Calculated properties

formula, symmetry, case, observed, theory, remark, result
Mo2Se3Te, P3m1, "point defect As_Te, 1 of 4 replaced", "Mo2Se3Te (alloy, P63/mmc): optical gap = 1.42 eV (1 layer, photoluminescence peak)", HSE06, -, computed widest gap near the Fermi level 0.877 eV; computed gap between filled and empty levels 0.000 eV
beta-silicon nitride, -, -, Si3N4 (amorphous): band gap = 5.0 eV (stoichiometric), LAK, -, computed widest gap near the Fermi level 5.338 eV; computed gap between filled and empty levels 5.338 eV
Zr3Ge3N8, R-3m, "neutral point defect V_Zr (4-fold site), 28-site supercell", -, HSE06@PBE, -, computed widest gap near the Fermi level 1.264 eV; computed gap between filled and empty levels 1.061 eV
caesium dichloroiodide (CsICl2), R-3m, "point defect Te_I, 1 of 8 replaced", -, PBE0, doubtful, computed widest gap near the Fermi level 1.733 eV
Pb3ZrTi2O9 (lead zirconium titanium oxide), P4mm, -, -, LDA, -, computed widest gap near the Fermi level 1.593 eV; computed gap between filled and empty levels 1.593 eV
SnSi3O8, Cmmm, "neutral point defect V_O (next to 2 Si and 1 Sn), 24-site supercell", -, PBEsol, -, computed widest gap near the Fermi level 2.779 eV; computed gap between filled and empty levels 2.779 eV
Si2C3, I-4m2, "B substituting for C (site 4 of 4), 8.33% B", -, GFN1-xTB (tight binding), -, computed widest gap near the Fermi level 1.154 eV; computed gap between filled and empty levels 0.000 eV
Ga4Te2SeS, P3m1, -, -, PBEsol+D3, -, computed widest gap near the Fermi level 0.284 eV; computed gap between filled and empty levels 0.284 eV
CdI2-type hafnium diselenide, -, "neutral point defect V_Hf, 27-site supercell", undoped HfSe2 (P-3m1): band gap = 1.13 eV, LDA, -, computed widest gap near the Fermi level 0.300 eV; computed gap between filled and empty levels 0.000 eV
Ca2WMoO8, C2, "N substituting for O (site 1 of 4), 6.25% N", -, LAK, -, computed widest gap near the Fermi level 1.761 eV; computed gap between filled and empty levels 1.474 eV
Mg4GeSiO8, Ima2, "neutral point defect V_Mg (site 3 of 4), 28-site supercell", -, r2SCAN, -, computed widest gap near the Fermi level 3.498 eV; computed gap between filled and empty levels 0.054 eV
InGaN2 (indium gallium nitride), P3m1, "+2.4% biaxial strain in the (0001) plane, indexed on the ordered cell", "In0.5Ga0.5N (alloy, wurtzite, P63mc): band gap = 1.75 eV (film, 295 K, optical absorption)", PBE+D3, -, computed widest gap near the Fermi level 0.210 eV; computed gap between filled and empty levels 0.210 eV
MnSe2O6, P2_1/c, "point defect Sb_Se, doped with 12.5% antimony", -, LAK, -, computed widest gap near the Fermi level 1.246 eV; computed gap between filled and empty levels 1.246 eV
HfSSe, P-3m1, "neutral point defect V_Se, 24-site supercell", -, r2SCAN+D3(BJ), "doubtful: the moment doesn't fit the electron count, so bands are partly filled on this k-mesh", computed widest gap near the Fermi level 0.363 eV; computed gap between filled and empty levels 0.000 eV
AlB3N4, P-4m2, -, -, LAK, -, computed widest gap near the Fermi level 4.375 eV; computed gap between filled and empty levels 4.375 eV
Ga2Al2P3As, R3m, -, -, PBE, -, computed widest gap near the Fermi level 1.432 eV; computed gap between filled and empty levels 1.432 eV
BaMg2Bi2, P-3m1, -, -, PBEsol, -, computed widest gap near the Fermi level 0.578 eV; computed gap between filled and empty levels 0.578 eV
ScBiAl2O6 (scandium bismuth aluminum oxide), R3, "point defect Sn_Bi, 1 of 4 replaced", -, PBE, doubtful, computed widest gap near the Fermi level 1.337 eV
antifluorite lithia, -, -, band gap = 8.0 eV (single crystal), HSE06@PBE, -, computed widest gap near the Fermi level 6.672 eV; computed gap between filled and empty levels 6.672 eV
InGa2AlSb4 (indium gallium aluminum antimonide), Pmm2, "-1.6% (001) epitaxial strain, {001} in tetragonal indexing", -, r2SCAN, -, computed widest gap near the Fermi level 0.671 eV; computed gap between filled and empty levels 0.671 eV
InAlSb2 (indium aluminum antimonide), P-4m2, -, -, LDA, -, computed widest gap near the Fermi level 0.422 eV; computed gap between filled and empty levels 0.422 eV
Ga2AlPAs2, Imm2, "neutral P-on-Ga antisite, 30-atom cell", -, PW91, -, computed widest gap near the Fermi level 0.525 eV; computed gap between filled and empty levels 0.358 eV
Ca4Te3Se, Pm-3m, "point defect Bi_Ca (next to 2 Se and 4 Te), doped with 25% bismuth", -, RPBE, "doubtful: the moment doesn't fit the electron count, so bands are partly filled on this k-mesh", computed widest gap near the Fermi level 0.475 eV; computed gap between filled and empty levels 0.000 eV
InCu7O4 (indium copper oxide), P2/m, -, -, HSE06, -, computed widest gap near the Fermi level 0.519 eV; computed gap between filled and empty levels 0.519 eV
Li2TaNbO6 (lithium tantalum niobium oxide), R3, "neutral point defect Li_Ta, 40-site supercell", -, PBE, -, computed widest gap near the Fermi level 2.621 eV; computed gap between filled and empty levels 0.000 eV
GeSi3O8, C2, "point defect N_O (site 2 of 4), doped with 6.25% nitrogen", -, HSE06@PBE, doubtful, computed widest gap near the Fermi level 3.067 eV
TiSn2S6, P-3m1, "Zr substituting for Sn, 1 in 8", -, vdW-DF-cx, -, computed widest gap near the Fermi level 0.330 eV; computed gap between filled and empty levels 0.330 eV
SnGeO4, P21/c, "neutral Ge-on-Sn antisite, 24-atom cell", -, PBE0, -, computed widest gap near the Fermi level 2.513 eV; computed gap between filled and empty levels 2.513 eV
Hf3SnSe2S6, -, freestanding sheet, -, HSE06, -, computed widest gap near the Fermi level 0.817 eV; computed gap between filled and empty levels 0.817 eV
strontium tungstate (SrWO4), C2/c, "neutral point defect O_i, 24-site supercell", -, PBE0@PBE, -, computed widest gap near the Fermi level 6.587 eV; computed gap between filled and empty levels 6.587 eV
MgZnSe2 (magnesium zinc selenide), R3m, "neutral point defect V_Zn, 28-site supercell", -, PBEsol, "doubtful: the moment doesn't fit the electron count, so bands are partly filled on this k-mesh", computed widest gap near the Fermi level 1.659 eV; computed gap between filled and empty levels 0.000 eV
Sr4As2O, I4/mmm, -, -, PBEsol, -, computed widest gap near the Fermi level 1.084 eV; computed gap between filled and empty levels 1.084 eV